Calculated properties

tricobalt tetrasulfide (Co3S4) [#227] was studied in r²SCAN, where its density of electronic states g(E) within roughly 0.4 eV on either side of the Fermi level equals 0.648 states/eV per atom. N substituting for O (6-fold site) in La2CuO4 [Cmce] (12.5% N) was studied in GGA-PBE, where its density of electronic states g(E) within roughly 0.4 eV on either side of the Fermi level equals 0.285 states/eV per atom. Within GGA-PBEsol, the (001) surface of IrCo [C2/m] (8.6 Å film) is found to have a WF of 5.26 eV. A nickel substitutional on platinum in LT-TiPtGe (1 in 8) was studied in GGA-PBE, where its length of lattice vector a equals 5.950 angstrom, its average nearest-neighbor distance at the 8-coordinate dopant site equals 2.499 angstrom and its relative change in mean atomic volume equals -1.821 %. Within GGA-PBE, the (10-11) facet of rhombohedral antimony (10.8 Å film) is found to have a WF of 4.52 eV. Experiment gives Sb (R-3m) a work function of 4.7 eV. An indium substitutional on zinc (site 1 of 2) in MgZnO2 [#40] (1 in 8) was studied in GGA-PBE, where its length of lattice vector a equals 6.633 angstrom, its b equals 8.003 angstrom, its unit cell dimension c equals 7.937 angstrom, its average nearest-neighbor distance at the 4-coordinate dopant site equals 2.128 angstrom and its relative change in mean atomic volume equals 2.657 %. Pb3ZrTi2O9 [#6] was studied in GGA-PBEsol, where its volume equals 13.2 Å³ per atom. CaNiZnP2 [I-4m2] was studied in GGA-PBEsol, where its lowest zone-center optical phonon frequency (negative if imaginary) equals 69.42 1/cm. Within SevenNet-l3i5 (machine-learned potential), P substituting for Se (site 2 of 7) in TiPt3SSe7 [Pm] (1 in 14) (remark: doubtful: it includes the strain energy of another functional's geometry) is found to have a substitution energy E_sub of 0.27 eV. The (010) facet of Sn2Si2Ge3C [#8] (3.9 Å film) was studied in GGA-PBE, where its mean nearest-neighbour (NN) spacing equals 2.235 angstrom, its slab thickness between the outermost nuclei equals 2.801 angstrom and its minimum interatomic distance equals 1.824 angstrom. Within GGA-PBEsol, the (101) facet of SrCu2As2 [#139] (7.7 Å film) is found to have a density of electronic states g(E) within roughly 0.2 eV on either side of the Fermi level of 0.368 states/eV per atom. Within r2SCAN+rVV10, a neutral Fe interstitial in Zr2Fe [I4/mcm] (24-atom cell) is found to have a density of electronic states g(E) within roughly 0.4 eV on either side of the Fermi level of 0.899 states/eV per atom. The (110) facet of L10 NiFe [#123] (7.0 Å film) was studied in PET-OMat-S (machine-learned potential), where its surface energy σ equals 2.49 J/m^2. Within TPSS, a sheet of BN is found to have a CBM depth below vacuum of 0.98 eV. Within GGA-PBE, rock salt hafnium nitride [#225] is found to have a volume of 11.7 Å³ per atom. Experiment gives it a volume of 11.53 Å³/atom (diffraction). Within GGA-PBEsol, the (010) facet of bismuth selenoiodide (BiSeI) [#62] (6.3 Å film) (remark: doubtful: it includes the strain energy of another functional's geometry) is found to have a surface energy σ of 0.37 J/m^2. SnC2Si2 [Cm] was studied in r²SCAN, where its calculated density equals 4.590 g/cc, its mean nearest-neighbour (NN) spacing equals 1.932 angstrom, its length of lattice vector a equals 20.25 angstrom, its b equals 2.904 angstrom, its unit cell dimension c equals 4.937 angstrom and its conventional unit-cell parameter β equals 97.55 deg. The (001) facet of α-cristobalite silica [#92] (8.8 Å film) was studied in GGA-PBEsol, where its CBM depth below vacuum equals 4.57 eV. In the lab, SiO2 (amorphous) shows an electron affinity of 0.9 eV (300 K, approximate). Neutral antisite platinum on the selenium sublattice in a sheet of platinum diselenide (PtSe2) (36-atom cell, Se-rich) was studied in LDA (remark: doubtful: it includes the strain energy of another functional's geometry), where its formation energy E_f equals 3.12 eV. The (010) surface of GaAlNP [Cm] (3.5 Å film) was studied in PBE+D3, where its ionisation energy equals 5.79 eV. CdAl5 [#10] was studied in PET-OMAD-S (machine-learned potential), where its bulk modulus K equals 75 GPa. Within GGA-PBE, Ti3Pt2NiGe3 [#119] is found to have a hole effective mass (harmonic mean over directions) of 0.736 m₀, an arithmetic mean of the Voigt and Reuss shear moduli of 64.64 GPa, an E_Hill of 169.3 GPa, an elastic stiffness constant C11 of 238.3 GPa and an elastic stiffness constant C12 of 79.72 GPa. Within r²SCAN, a (11-20)-oriented slab of PtNiAl3 (about 8 Å thick, with Ru for the outermost Al) is found to have a calculated energy gap of 0.00 eV. Within MACE-MPA-0 (machine-learned potential), AgFeAs [#129] is found to have an arithmetic mean of the Voigt and Reuss shear moduli of 28.72 GPa, an E_Hill of 79.26 GPa, an elastic stiffness constant C11 of 167.1 GPa, an elastic stiffness constant C12 of 77.47 GPa, an elastic stiffness constant C13 of 81.72 GPa and an elastic stiffness constant C33 of 172.8 GPa. Within GGA-PBEsol, Cu4BiAs3S4 [#6] is found to have a formation enthalpy of -0.16 eV atom⁻¹. The (001) facet of HZO (HfZrO4) [#14] (5.4 Å film) was studied in GGA-PBE, where its ionisation energy equals 6.72 eV. A neutral Ge-on-Hf antisite in HfGeO4 [Cmmm] (under -0.8% of biaxial strain in the (010) plane (on the ordered crystal's own axes), 24-atom cell, from the pure elements) was studied in GGA-PBEsol (remark: doubtful), where its formation energy E_f equals 5.24 eV. LiCuTi4S8 [F-43m] was studied in r²SCAN, where its formation enthalpy equals -1.49 eV atom⁻¹. Within GGA-PBE, the (100) facet of titanium orthosilicate (TiSiO4) [#65] (12.6 Å film) is found to have a mean nearest-neighbour (NN) spacing of 1.786 angstrom, a slab thickness between the outermost nuclei of 12.19 angstrom and a minimum interatomic distance of 1.682 angstrom. Within LDA, a neutral O vacancy (site 4 of 4) in HfZrSi2O8 [C2/m] (36-atom cell) is found to have a calculated largest gap near E_F of 1.538 eV and a calculated gap between the highest occupied and lowest unoccupied levels of 1.538 eV. Within LDA, the (11-20) facet of GaAlAsSb [#156] (8.5 Å film) (remark: doubtful: it includes the strain energy of another functional's geometry) is found to have a surface energy σ of 0.58 J/m^2. Within GGA-PBE, the (100) facet of AlGa2P3 [#36] (5.8 Å film) is found to have a surface energy σ of 0.69 J/m^2.